First-principles data

| crystal | symmetry | case | theory | remark | result | experiment |
|---|---|---|---|---|---|---|
| YAlO₃ | No. 155 | - | HSE06 | - | calculated largest energy gap near the Fermi level 5.869 eV; calculated gap between the highest occupied and lowest unoccupied levels 5.869 eV | - |
| CaCdO₂ | No. 123 | Va_O× (next to 4 Ca and 2 Cd), supercell of 32 atoms | HSE06@PBE | - | calculated largest energy gap near the Fermi level 1.116 eV; calculated gap between the highest occupied and lowest unoccupied levels 1.116 eV | undoped Cd0.5Ca0.5O (alloy, Fm-3m): optical gap = 2.83 eV |
| anatase-type ZrO₂ | - | Nb_Zr, 1 out of 10 | vdW-DF-C09 | doubtful: the moment doesn't fit the electron count, so bands are partly filled on this k-mesh | calculated largest energy gap near the Fermi level 3.438 eV; calculated gap between the highest occupied and lowest unoccupied levels 0.000 eV | undoped ZrO2 (phase not stated): band gap = 5.8 eV (indirect) |
| kieserite-type MgH2SeO5 | C2/c | S substituting for Se, 1 in 4 | HSE06@PBE | - | calculated largest energy gap near the Fermi level 5.552 eV; calculated gap between the highest occupied and lowest unoccupied levels 5.552 eV | - |
| Ba2CaMoO6 | I4/m | - | BLYP | - | calculated largest energy gap near the Fermi level 2.368 eV; calculated gap between the highest occupied and lowest unoccupied levels 2.368 eV | - |
| InP | - | In_P×, supercell of 32 atoms | PBE | doubtful: the moment doesn't fit the electron count, so bands are partly filled on this k-mesh | calculated largest energy gap near the Fermi level 0.224 eV; calculated gap between the highest occupied and lowest unoccupied levels 0.000 eV | undoped InP (zinc blende, F-43m): band gap = 1.34 eV (300 K) |
| cubic Li₃Bi | - | Te_Bi, 1 out of 8 | r2SCAN | doubtful: the moment doesn't fit the electron count, so bands are partly filled on this k-mesh | calculated largest energy gap near the Fermi level 0.646 eV; calculated gap between the highest occupied and lowest unoccupied levels 0.000 eV | undoped Li3Bi (Fm-3m): band gap = 0.7 eV (thermal gap) |
| WMoO₆ | No. 103 | - | AM05 | - | calculated largest energy gap near the Fermi level 0.738 eV; calculated gap between the highest occupied and lowest unoccupied levels 0.738 eV | - |
| LuScSi₂O₇ | No. 5 | Va_Si×, supercell of 33 atoms | r2SCAN | - | calculated largest energy gap near the Fermi level 3.481 eV; calculated gap between the highest occupied and lowest unoccupied levels 1.173 eV | - |
| WMo₃S₈ | No. 187 | O_S (site 1 of 4), 1 out of 24 | PBE0 | - | calculated largest energy gap near the Fermi level 1.929 eV; calculated gap between the highest occupied and lowest unoccupied levels 1.929 eV | - |
| MgZnO₂ | No. 115 | Ag_Mg, 1 out of 8 | HSE06@PBE | - | calculated largest energy gap near the Fermi level 1.660 eV; calculated gap between the highest occupied and lowest unoccupied levels 1.043 eV; total spin moment per cell 1 μB; maximum local spin moment 0.305 μB | Mg0.5Zn0.5O (alloy): band gap = 4.5 eV (film) |
| ScGa3O6 | R3 | neutral Ga-on-Sc antisite, 40-atom cell | PBEsol | - | calculated largest energy gap near the Fermi level 2.622 eV; calculated gap between the highest occupied and lowest unoccupied levels 2.622 eV | - |
| Al2Te3 | R3 | - | HSE06@PBE | - | calculated largest energy gap near the Fermi level 1.423 eV; calculated gap between the highest occupied and lowest unoccupied levels 1.423 eV | Al2Te3 (phase not stated): band gap = 2.5 eV |
| In₄Al₃GaSe₁₂ | No. 146 | - | HSE03 | - | calculated largest energy gap near the Fermi level 0.390 eV; calculated gap between the highest occupied and lowest unoccupied levels 0.390 eV | - |
| BN | - | Si_B in a sheet, 1 out of 16 | HSE06 | doubtful | calculated largest energy gap near the Fermi level 2.859 eV | - |
| rocksalt NaBr | - | - | HSE06@PBE | - | calculated largest energy gap near the Fermi level 5.154 eV; calculated gap between the highest occupied and lowest unoccupied levels 5.154 eV | band gap = 7.7 eV (single crystal) |
| SnSi₄C₅ | No. 160 | As_C (site 3 of 5), 1 out of 20 | PBE | doubtful | calculated largest energy gap near the Fermi level 0.201 eV | - |
| GeSi₂N₄ | No. 6 | - | WC | - | calculated largest energy gap near the Fermi level 3.686 eV; calculated gap between the highest occupied and lowest unoccupied levels 3.686 eV | - |
| GeSi₃O₈ | No. 10 | - | PBE0 | - | calculated largest energy gap near the Fermi level 6.720 eV; calculated gap between the highest occupied and lowest unoccupied levels 6.720 eV | - |
| HfZrO4 | Pc | neutral O vacancy (site 1 of 4), 24-atom cell | HSE06@PBE | - | calculated largest energy gap near the Fermi level 3.862 eV; calculated gap between the highest occupied and lowest unoccupied levels 1.619 eV | - |
| InN | - | Va_In×, supercell of 36 atoms | PBE0 | - | calculated largest energy gap near the Fermi level 0.613 eV; calculated gap between the highest occupied and lowest unoccupied levels 0.613 eV; total spin moment per cell 3 μB; maximum local spin moment 0.647 μB | undoped InN (P63mc): band gap = 0.69 eV |
| KMgScN2 | P-4m2 | neutral Mg vacancy, 40-atom cell | PBE | - | calculated largest energy gap near the Fermi level 1.328 eV; calculated gap between the highest occupied and lowest unoccupied levels 0.000 eV | - |
| BiSbTe₃ | - | Se_Te (next to 2 Bi and 1 Sb) in a sheet, 1 out of 12 | HSE06@PBE | - | calculated largest energy gap near the Fermi level 1.177 eV; calculated gap between the highest occupied and lowest unoccupied levels 1.177 eV | - |
| InAl₃Sb₄ | No. 25 | Va_Sb× (next to 4 Al), supercell of 32 atoms | PBE | - | calculated largest energy gap near the Fermi level 0.241 eV; calculated gap between the highest occupied and lowest unoccupied levels 0.000 eV | - |
| KNiPS₄ | No. 136 | - | r2SCAN | - | calculated largest energy gap near the Fermi level 1.193 eV; calculated gap between the highest occupied and lowest unoccupied levels 1.193 eV | - |
| La2Si2O7 | P21/m | - | PBE0@PBE | - | calculated largest energy gap near the Fermi level 8.393 eV; calculated gap between the highest occupied and lowest unoccupied levels 8.393 eV | - |
| HfZr3O8 | Amm2 | neutral O vacancy (site 3 of 6), 24-atom cell | PBE | - | calculated largest energy gap near the Fermi level 2.824 eV; calculated gap between the highest occupied and lowest unoccupied levels 1.058 eV | - |
| K₆Si₂O₇ | No. 14 | Hᵢ×, supercell of 30 atoms | PBEsol | - | calculated largest energy gap near the Fermi level 3.014 eV; calculated gap between the highest occupied and lowest unoccupied levels 0.000 eV | - |
| Al₂PAs | No. 8 | Cd_Al (site 5 of 6), with 8.33% cadmium | rev-vdW-DF2 | - | calculated largest energy gap near the Fermi level 1.108 eV; calculated gap between the highest occupied and lowest unoccupied levels 0.000 eV | - |
| MoSSe | No. 186 | P_S, 1 out of 8 | LAK | - | calculated largest energy gap near the Fermi level 0.444 eV; calculated gap between the highest occupied and lowest unoccupied levels 0.000 eV | MoSSe (P3m1): optical gap = 1.68 eV (film, 1 layer, photoluminescence) |
| K2GeF6 | P-3 | - | HSE03 | - | calculated largest energy gap near the Fermi level 8.328 eV; calculated gap between the highest occupied and lowest unoccupied levels 8.328 eV | - |
| wurtzite SiC | - | - | PBEsol | - | calculated largest energy gap near the Fermi level 2.123 eV; calculated gap between the highest occupied and lowest unoccupied levels 2.123 eV | band gap = 3.2 eV (2H) |